DFT results

In the lab, In4Te3 (Pnnm) shows a band gap of 0.48 eV. B3LYP gives In₄Te₃ (tetraindium tritelluride) in Pnnm (based on the r²SCAN-rVV10 crystal structure) a computed least direct gap of 0.83 eV. In experiments on TiN (Fm-3m), the volume is 9.51 Å³/atom (diffraction). PBE+D3 gives TiN (titanium mononitride) a volume of 9 Å³ per atom. Experimentally, InBr3 (C2/m) has a formation enthalpy of -428.8 kJ/mol (at 298 K). revTPSS gives InBr₃ (indium(III) bromide) in C2/m (remark: it relaxed far from the starting structure) a formation energy of -0.9 eV per atom. In experiments on SrWO4 (I41/a), the formation enthalpy is -393 kcal/mol, or -2.84 eV/atom (298 K). HSE06 hybrid DFT gives scheelite SrWO4 in I41/a a formation energy of -2.7 eV per atom. r²SCANh gives alpha-silver gallium oxide an isotropic shear modulus of 48.5 GPa, an isotropic Young's modulus of 132 GPa, an isotropic Poisson's ratio of 0.366, an elastic constant C11 of 267 GPa, an elastic constant C12 of 97.2 GPa and an elastic constant C13 of 81.5 GPa. BLYP gives In₂BaO₄ in P2₁/c a lattice constant a of 10.693 Å, a lattice constant b of 5.992 Å, a lattice constant c of 14.884 Å and a cell angle β of 110.35 degrees. r²SCANh predicts that cristobalite-type boron phosphate has a static dielectric constant of 5. Measurements on TiYO3 (Pnma) find a saturation moment per atom of 0.166 μB (single crystal). BEEF-vdW predicts that GdFeO3-type TiYO₃ has a magnetic moment of 0.2 μB per atom. Experimentally, ZnTm (Pm-3m) has a volume of 21.70 Å³/atom (diffraction). BLYP gives CsCl-type ZnTm a volume of 23 Å³ per atom. When NiNb2O6 (Pbcn) is measured, the band gap is 2.2 eV (columbite-type orthorhombic). r²SCAN0 predicts that columbite-type nickel niobate has a computed band gap of 5.6 eV. In experiments on RuHf (Pm-3m), the formation enthalpy is -183.6 kJ/mol (calorimetry). revPBE predicts that CsCl-type RuHf has a formation energy of -0.8 eV per atom. Experimentally, PtZr (Cmcm) has a formation enthalpy of -190 kJ/mol, or -0.99 eV/atom. r²SCAN, corrected for spin-orbit coupling gives CrB-type PtZr a formation energy of -1.2 eV per atom. BEEF-vdW predicts that Ni3Si in Pm-3m has an elastic constant C33 of 296 GPa, an elastic constant C44 of 127 GPa and an elastic constant C66 of 127 GPa. Experimentally, Eu3Fe5O12 (Ia-3d) has a saturation moment per atom of 0.139 μB (garnet, 0 K). revPBE gives EuIG (europium iron garnet) a magnetic moment of 1.1 μB per atom. PBE0 gives alpha-beryllium hydride an elastic constant C33 of 93.5 GPa, an elastic constant C44 of 32.8 GPa and an elastic constant C66 of 24.2 GPa. Experimentally, LaTe (Fm-3m) has a bulk modulus of 60.6 GPa. PBE+D3 gives NaCl-type lanthanum monotelluride a bulk modulus of 61 GPa. Experiment gives CaGa2O4 (Pna21) a volume of 12.69 Å³/atom (diffraction). r²SCAN+D4 gives CaGa₂O₄ (calcium gallate) in Pna2₁ a volume of 13 Å³ per atom. HSE06 hybrid DFT predicts that Bi₂O₂Se (bismuth oxyselenide) in I4/mmm (remark: of the electrons alone, at long wavelengths) has a refractive index of 3.22 and a birefringence of 0.385. B3LYP predicts that HgBa₂S₅ in Pnma has a computed least direct gap of 3.03 eV. Experimentally, ZnNa2Ge2Se6 (tetragonal) has a band gap of 2.36 eV. r²SCAN+rVV10 with independent particles and HSE06's gap, where absorption reaches 1 per μm gives ZnNa₂Ge₂Se₆ in I4/mcm (based on the r²SCAN-rVV10 crystal structure) (remark: by direct transitions alone, 0.63 eV above the indirect gap) a computed optical gap of 2.86 eV. Experimentally, CdGeAs2 (I-42d) has a band gap of 0.53 eV. CAM-B3LYP predicts that chalcopyrite cadmium germanium arsenide (based on the r²SCAN-rVV10 crystal structure) has a computed band gap of 2.6 eV. When KF (Fm-3m) is measured, the static permittivity is 5.5 (table mostly at 300 K). GGA-PBEsol predicts that B1 potassium fluoride has a static dielectric constant of 6. HSE06+D3 gives L21 GaMnRu₂ a volume of 13 Å³ per atom. BLYP predicts that CeOs4P12 in Im-3 has a volume of 17 Å³ per atom.